formula, symmetry, system, functional, remark, result, lab value
BeCdHgTe₃, "Cm, monoclinic", -, PET-OMAD-S+D3(BJ) (machine-learned potential), -, bulk modulus 51 GPa, -
CaPb₂Te₃, "Immm, orthorhombic", -, r2SCAN, -, volume 34 Å³/atom, -
NiCo₄Pd, "P2/m, monoclinic", -, N12, -, net magnetic moment 1.2 μB/atom, -
zinc silicate-III, -, +4.5% shear strain between [001] and [010], r2SCAN+D4, -, energy relative to the unstrained cell 3.236 meV/atom; shear stress 1.888 GPa, -
NaZr2BiTe2, R-3m, at 3 GPa, PBEsol, -, density of states within about 0.2 eV of the Fermi level 0.425 states/eV per atom, -
Ta₄CoSi, "I422, tetragonal", -, r2SCAN, -, phonon-limited resistivity at 300 K 79 μΩ cm, -
AgCuHgSnS4, I-4, +1% biaxial strain in the (100) plane, r2SCAN+D3(BJ), doubtful: the gap is so narrow that the bands may be crossed or inverted, calculated smallest direct gap 0.016 eV, -
AlCdInO₄, "R3m, rhombohedral", -, MACE-MPA-0 (machine-learned potential), -, lowest optical phonon at the zone centre (negative if imaginary) 71.96 cm⁻¹, -
ZnO, R3m, +3% uniaxial strain along [0001], HSE06, -, calculated smallest direct gap 2.365 eV, "unstrained ZnO (P63mc): band gap = 3.37 eV (powder, 10 K, photoluminescence)"
VZnGa₂, "P4/mmm, tetragonal", -, r2SCAN, -, formation energy -0.1 eV/atom, -
zinc-blende silicon carbide, -, +1.5% biaxial strain in the (110) plane, r2SCAN, without LO-TO splitting, highest zone-center phonon frequency 787 cm-1, "unstrained SiC (3C (zinc blende), F-43m): highest zone-centre phonon = 797.5 cm⁻¹ (292 K, FTIR reflectance)"
ordered HgBr₁.₅I₀.₅, "Cm, monoclinic", at 2 GPa, LDA, doubtful, volume 27 Å³/atom, -
InCuSb₂, "Cmmm, orthorhombic", -, TM, -, formation energy 0.1 eV/atom, -
Rb₂MoCl₄Br₂, "I4/mmm, tetragonal", -, HSE06, without LO-TO splitting, highest zone-center phonon frequency 331 cm-1, -
Ni₂CuAl, "Pmmm, orthorhombic", -, MACE-MPA-0 (machine-learned potential), -, lowest optical phonon at the zone centre (negative if imaginary) 154.7 cm⁻¹, -
Rb₂NaLiBr₄, "P4mm, tetragonal", -, WC, -, mean electron effective mass 0.38 m_e, -